Computed values

r2SCAN with HSE06 band edges predicts that S on Cl's site in Na3OCl in Pm-3m (remark: further charges may be stable) has an unpaired-spin count for q = 0 of 1 and an unpaired-spin count for q = -1 of 0.00. r2SCAN with HSE06 band edges predicts that interstitial zinc in cubic Mg₃O₄Zn in Pm3̄m (under the most favorable growth conditions for the defect) (remark: further charges may be stable) has a formation energy with the Fermi level at midgap of 5.85 eV. HSE06 predicts that a (100) slab of orthorhombic F₃GaH₃N in Aem2 (terminated by a half-occupied layer of F, with H₂F beneath, from the bulk band edges) has a valence band maximum below the vacuum level of 10.6 eV. r2SCAN predicts that a neutral sulfur vacancy in tetragonal Ag₂GeHgS₄ in I4̄2m (S-rich limit) has a formation energy of 1.6 eV. HSE06 predicts that sulfur replacing oxygen in rutile GeO₂ in P4₂/mnm has a zero-phonon energy for electron capture at a centre of charge +1 of 2.46 eV, a Franck–Condon shift for electron capture at charge +1 of 0.89 eV, an average phonon energy for electron capture in charge state +1 of 77 meV, a lower-bound Huang-Rhys factor for capture of an electron by the defect with charge +1 of 11.6, a classical energy barrier to non-radiative electron capture by the defect in charge state +1 of 0.69 eV and a peak photon energy emitted if electron capture by the +1 charge state is radiative of 1.57 eV. r2SCAN gives the (0001) surface of hcp Zn in P63/mmc (ending in Zn over Zn) an electron work function of 4.1 eV. In the lab, it shows a work function of 4.4 eV (single crystal, (0001) face, photoemission). HSE06 gives N on O's site in BaCl2·H2O in Pnma an ε(+1/0) − E_v of 2.35 eV, an E_c − ε(+1/0) of 4.27 eV, an ε(0/-1) − E_v of 2.94 eV and an E_c − ε(0/-1) of 3.67 eV. HSE06 gives a beryllium substitutional adjacent to a germanium substitutional in cubic diamond (C) a total spin moment for q = 0 of 0 Bohr magnetons, a total spin moment for q = -1 of 1 Bohr magnetons and a total spin moment for q = -2 of 0 Bohr magnetons. r2SCAN with HSE06 band edges predicts that zirconium replacing lanthanum in tetragonal BaLa₂S₅Zn in I4/mcm (under the most favorable growth conditions for the defect) (remark: further charges may be stable) has a charge-state +1 formation energy (E_F at the VB maximum) of -0.44 eV, a charge-state 0 formation energy (E_F at the VB maximum) of 1.21 eV and a charge-state -1 formation energy (E_F at the VB maximum) of 3.94 eV. r2SCAN predicts that a (001) slab of orthorhombic NbPS in Immm (S-terminated, with Nb beneath) has a mean in-plane tensile surface stress of 1.9 N/m. r2SCAN with HSE06 band edges predicts that an antimony vacancy in triclinic Bi₃O₇Sb in P1̄ (1b site (0, 0, 0.5), under growth conditions most favorable to the defect) has a formation energy with the Fermi level at midgap of 3.00 eV. HSE06 gives arsenic replacing silicon adjacent to interstitial oxygen in quartz (O₂Si) in P3₂21 (remark: shallow levels aren't counted) a most positive stable net charge of 1 e. r2SCAN gives the (110) surface of Mg2VN3 in C2/c (ending in Mg over N and Mg, from the bulk band edges) a CBM depth below vacuum of 2.7 eV. r2SCAN with HSE06 band edges predicts that vanadium replacing zinc in rhombohedral As₄Ga₄SZn in R3m (under the most favorable growth conditions for the defect) has a charge-state +1 formation energy (E_F at the VB maximum) of 0.84 eV and a charge-state 0 formation energy (E_F at the VB maximum) of 1.22 eV. r2SCAN+rVV10 with HSE06 band edges gives chlorine replacing oxygen in alpha-O₂Pt in P6₃mc (Wyckoff position 2b at (1/3, 2/3, 0.39)) (remark: further charges may be stable) a ZPL position for hole capture by a center of charge 0 of 2.01 eV, a reorganization energy for hole capture by the q = 0 defect of 0.49 eV, an average phonon energy for hole capture in charge state 0 of 47 meV, a lower bound on the HR factor for hole capture at charge 0 of 10.5, a classical NMP hole-capture barrier (initial charge state 0) of 1.18 eV and a PL band maximum ħω_max for radiative capture of a VBM hole in charge state 0 of 1.52 eV. r2SCAN with HSE06 band edges gives interstitial lithium in triclinic Nb₂O₅ in P1 an ε(+1/0) − E_v of 3.04 eV and an E_c − ε(+1/0) of 0.01 eV. r2SCAN with HSE06 band edges predicts that N on Ga's site in InGa3N4 in P3m1 (site 1b at 1/3 2/3 0.74) (remark: further charges may be stable) has an ε(+2/0) − E_v of 0.99 eV and an E_c − ε(+2/0) of 0.87 eV. r2SCAN predicts that a (301) slab of monoclinic O₂Ti₅ in C2/c (O2Ti5-terminated, with O2Ti5 beneath) has a surface relaxation Δz of the outer O atoms (relative to the slab center, outward positive) of -0.01 Å. r2SCAN+rVV10 with HSE06 band edges gives a palladium vacancy in orthorhombic Pd₃Rb₂Se₄ in Fddd (Wyckoff position 8a (0.12, 0.12, 0.12)) a spectral width of the emission at room temperature (e⁻ capture, initial q = 0) of 0.29 eV. HSE06 gives a (111) slab of tetragonal Ga₃Ir in P4₂/mnm (terminated by a half-occupied layer of Ga, with Ga beneath, from the bulk band edges) a CBM depth below vacuum of 4.4 eV. DD-RSH-CAM gives oxygen replacing phosphorus in zinc blende InP an emission linewidth at room temperature for hole capture by the 0 charge state of 0.22 eV. r2SCAN predicts that a (010) slab of orthorhombic Al₂Cs₂O₁₀Si₃ in Fdd2 (AlO-terminated, with O beneath) has a surface relaxation Δz of the outer O atoms (relative to the slab center, outward positive) of -0.17 Å and a surface relaxation Δz of the outer Al atoms (relative to the slab center, outward positive) of -0.74 Å. r2SCAN+rVV10 with HSE06 band edges gives interstitial tellurium in cubic Cd₄SeTe₃ in P4̄3m (under the most favorable growth conditions for the defect) a charge-state +4 formation energy (E_F at the VB maximum) of 1.94 eV, a charge-state +3 formation energy (E_F at the VB maximum) of 1.72 eV, a charge-state +2 formation energy (E_F at the VB maximum) of 1.22 eV, a charge-state +1 formation energy (E_F at the VB maximum) of 1.35 eV, a charge-state 0 formation energy (E_F at the VB maximum) of 1.64 eV and a charge-state -1 formation energy (E_F at the VB maximum) of 3.90 eV. r2SCAN with HSE06 band edges gives fluorine replacing sulfur in tetragonal BeCdS₂ in I4̄2d (remark: further charges may be stable) a ZPL position for hole capture by a center of charge -1 of 2.22 eV, a reorganization energy for hole capture by the q = -1 defect of 0.54 eV, an average phonon energy for hole capture in charge state -1 of 32 meV, a lower bound on the HR factor for hole capture at charge -1 of 16.8, a classical NMP hole-capture barrier (initial charge state -1) of 1.31 eV and a PL band maximum ħω_max for radiative capture of a VBM hole in charge state -1 of 1.68 eV.